Calculated properties

Task: estimate the DFT (PBEsol) result for VNbS4 [P2/m].
Answer: net magnetization 0.16 Bohr magnetons per atom

Q: What does r2SCAN meta-GGA give for FeTi2As2O10 [P21/c]?
A: The net magnetization is 0.27 Bohr magnetons per atom.

Q: What does B3LYP+D3(BJ)-ATM give for pyrochlore Nd2Hf2O7?
A: The net magnetization is 0.55 Bohr magnetons per atom.

Q: What does optB88-vdW give for NiAs-type CrTe (+2% uniaxial deformation along [11-20], cell otherwise fixed)?
A: The net magnetization is 1.98 Bohr magnetons per atom.
In experiments on unstrained CrTe (NiAs-type hexagonal, P63/mmc), the saturation moment per atom is 1.15 μB (2 K, vibrating sample magnetometry).

Task: estimate the DFT (PBEsol) result for ReTiMo2Te8 [Pmm2].
Answer: net magnetization 0.00 Bohr magnetons per atom

Task: estimate the DFT-LDA result for EuAu3 [Fm-3m].
Answer: net magnetization 1.67 Bohr magnetons per atom

Task: estimate the DFT (PBE) result for YCo4P12 [Im-3].
Answer: net magnetization 0.00 Bohr magnetons per atom

Q: What does DFT-LDA give for Co4MgPb [P-6m2] (at 10 GPa)?
A: The net magnetization is 0.60 Bohr magnetons per atom.